Calculated properties

According to DFT-LDA, C₂H₅NO₂ (P2₁, no. 4) (under 4 GPa) (remark: doubtful: it includes the strain energy of another functional's geometry) has an enthalpy relative to the P31 structure of -1.43 meV/atom.
At the DFT (PBEsol) level, Ru₂Ni₆Si₃Ge (Pm, no. 6) (-1% biaxial strain parallel to (100)) shows a density of states within about 0.4 eV of the Fermi level of 0.595 states/eV per atom, an energy relative to the unstrained cell of 1.928 meV/atom and a mean in-plane stress, positive in tension of -2.719 GPa.
At the SevenNet-l3i5 (machine-learned potential) level, CdZnSeTe (Pmm2, no. 25) shows a bulk modulus of 44 GPa.
At the DFT (PBEsol) level, PtPdSi₂ (P2₁/m, no. 11) (under biaxial strain of +3.6% in the (010) plane, other dimensions fixed) shows a density of states within about 0.2 eV of the Fermi level of 0.272 states/eV per atom, an energy relative to the unstrained cell of 42.02 meV/atom and a mean in-plane stress, positive in tension of 11.77 GPa.
According to r²SCAN+D3(BJ), C₂N₂S (Pbca, no. 61) (+1% biaxial strain parallel to (100)) has a volume of 17.1 Å³/atom. When unstrained C2N2S (Pbca) is measured, the volume is 18.88 Å³/atom (diffraction).
At the PET-OMat-S (machine-learned potential) level, TaNbAs₂ (Imm2, no. 44) (-2.4% biaxial strain parallel to (001)) shows a volume of 17.3 Å³/atom.
At the PET-OMat-S (machine-learned potential) level, Mn₂CoIn (F-43m, no. 216) (+1.2% biaxial strain parallel to (001)) shows a volume of 14.5 Å³/atom.
At the hybrid DFT (HSE06) level, Cu₂HPSe₄ (P1, no. 1) (lattice parameters set to Cu₂HPS₄ values) shows a theoretical band gap of 1.41 eV.
According to DFT (r2SCAN), YRu (Pm-3m, no. 221) has a density of states within about 0.2 eV of the Fermi level of 0.676 states/eV per atom and a mean Fermi velocity of 6.902 10⁵ m/s.
According to hybrid DFT (HSE06), NiO (R3m) has a largest spin moment on one atom of 1.755 μB. In experiments on NiO (Fm-3m), the ordered moment is 1.9 μB (for Ni).
At the rigid-ion Morse (force field) level, rutile tin(IV) oxide (+1.6% [110] uniaxial strain, lateral dimensions fixed) shows an energy relative to the unstrained cell of 3.924 meV/atom and a uniaxial stress, positive in tension of 6.409 GPa.
According to PBEsol+DMFT, niobium monoarsenide (NbAs) (I4₁md, no. 109) has a largest lasting moment of a d shell in the paramagnet of 0.033 μB, a largest instantaneous moment of a d shell of 1.732 μB and a mass enhancement of the quasiparticles of 1.092.